DFT results

* monoclinic GeSi2N4 (space group Cc, No. 9), biaxial ε_∥ = -2%, (001) plane: GGA-PBEsol (remark: doubtful) electron effective mass m* 0.72 mₑ
* orthorhombic SrGa2In2 (space group Imm2, No. 44): GGA-PBE theoretical density 5.803 g/cm3, average nearest-neighbor distance ⟨d_NN⟩ 2.890 Å, b-axis length 4.893 Å, lattice constant c 11.63 Å, mean radius of the first coordination shell around the indium site 2.854 Å
* tetragonal GeO2, uniaxially strained by +1.6% along [100]: GGA-PBEsol (remark: without LO-TO splitting) ω_max(Γ) 820 cm⁻¹ [experiment: unstrained GeO2 (rutile, P42/mnm): highest zone-centre phonon = 870 cm⁻¹ (B2g Raman)]
* fluorite-type CoSi2, biaxial ε_∥ = -1%, (001) plane: SevenNet-0 (machine-learned potential) V/N 12.8 A^3/atom [experiment: unstrained CoSi2 (Fm-3m): volume = 12.87 Å³/atom (diffraction)]
* SnSiO4 (space group Cmmm), at 4 GPa: GGA-PBEsol calculated electronic band gap 2.27 eV
* 2H-WSe2 (space group P63/mmc), -0.8% uniaxial strain along [1-100]: MACE-MPA-0+D3(BJ) (machine-learned potential) (remark: without LO-TO splitting) ω_max(Γ) 299 cm⁻¹ [experiment: unstrained WSe2 (P63/mmc): highest zone-centre phonon = 310 cm⁻¹ (resonant Raman scattering)]
* monoclinic PdNi3Ge4 (space group Pm, No. 6), uniaxially strained by -1.5% along [001]: GGA-PBEsol distance from palladium to the furthest atom in its first coordination sphere 2.831 Å, average Poisson strain 0.496 %
* brucite-type H2CdO2, biaxial ε_∥ = -0.8%, (0001) plane: PET-OMAD-S+D3(BJ) (machine-learned potential) (remark: without LO-TO splitting) ω_max(Γ) 3637 cm⁻¹ [experiment: unstrained H2CdO2 (P-3m1): highest zone-centre phonon = 3607 cm⁻¹ (powder, infrared absorption)]